orthorhombic Ba6Zn2CdIn3 in Immm, no. 71 was studied in optB88-vdW (remark: doubtful: it includes the strain energy of another functional's geometry), where its enthalpy of formation equals -0.43 eV per atom. Within PET-OMAD-S (machine-learned potential), orthorhombic BaRuN3 in Cmcm, no. 63 (remark: without LO-TO splitting) is found to have an ω_max(Γ) of 1453 cm^-1. Within HSE06+D3, tetragonal C5H5NO in P4_12_12, no. 92 (under 6 GPa pressure) is found to have an a-axis lattice constant of 5.258 Å, a c of 12.81 Å, a crystallographic density Dx of 1.784 g cm⁻³, a mean distance to the closest neighbouring atom of 1.113 Å, a shortest C nearest-neighbour distance of 1.074 Å and a distance from carbon to the furthest atom in its first coordination sphere of 1.080 Å. As measured, C5H5NO (P41212) at ambient pressure has a = 5.661, c = 13.625 Å (295 K, diffraction). orthorhombic Nb3Al4 in Immm, no. 71 was studied in DFT (r2SCAN), where its average volume per atom equals 16.5 Å³ per atom. Within hybrid DFT (HSE06), tetragonal BaCrO4 in I4_1/a, no. 88 is found to have a calculated Eg^dir of 3.969 eV. In experiments on BaCrO4 (Pnma), the band gap is 2.63 eV (powder, UV-visible diffuse reflectance). VFeRhPt in Pmmm (at 12 GPa) was studied in OFR2 (remark: doubtful), where its electronic density of states near the Fermi level (within about 0.2 eV) equals 0.501 states/eV per atom, its average vF equals 3.890 10⁵ m/s, its DOS spin polarization near EF equals -49.84 % and its maximum local spin moment equals 2.512 Bohr magnetons. In3AsSb2 in P-3m1 (P3m1 order with 33% unlike pairs) was studied in MACE-MPA-0 (machine-learned potential) (remark: doubtful: a label or description may not fit the structure that was computed), where its enthalpy of formation equals -0.01 eV per atom. Within hybrid DFT (HSE06), tetragonal NaHgPS4 in I-4, no. 82 is found to have a calculated Eg^dir of 3.593 eV and a hole eff. mass (directional harmonic avg.) of 1.504 m0. cubic perovskite BaNbO3 in Pm-3m (+2% biaxial strain in the (110) plane) was studied in rMS-RPBEl, where its electronic density of states near the Fermi level (within about 0.2 eV) equals 0.266 states/eV per atom, its strain-induced change in total energy equals 9.354 meV atom⁻¹ and its half-trace of the in-plane stress tensor (compression negative) equals 5.575 GPa. monoclinic Mg2SnZnO4 in P2/m, no. 10 (under 16 GPa pressure) was studied in hybrid DFT (HSE06), where its calculated Eg^dir equals 1.642 eV and its median optical transition energy equals 5.960 eV. monoclinic Cr3Pb3STe5 in Cm, no. 8 was studied in hybrid DFT (HSE06), where its net magnetic moment μ equals 1.00 Bohr magnetons per atom. Within rSCAN, orthorhombic ordered Mg0.2Cd0.2Zn0.6Se in Imm2, no. 44 (remark: doubtful: it includes the strain energy of another functional's geometry) is found to have an enthalpy of formation of -0.93 eV per atom. tetragonal MoAl2 in I4/mmm, no. 139 was studied in DFT-PBEsol (remark: without LO-TO splitting), where its ω_max(Γ) equals 316 cm^-1. NaInHfF6 in P312 (+3% biaxial strain in the (10-10) plane, other dimensions held) was studied in BLYP, where its calculated electronic band gap equals 4.78 eV. rhombohedral La2NiVO6 in R-3, no. 148 (under 1.5 GPa pressure) was studied in DFT (r2SCAN), where its maximum local spin moment equals 1.638 Bohr magnetons. Within hybrid DFT (HSE06), hexagonal TlYbSe2 in P6_3/mmc, no. 194 (in the CsYbSe2 lattice) (remark: 4f levels left out) is found to have a calculated electronic band gap of 1.59 eV.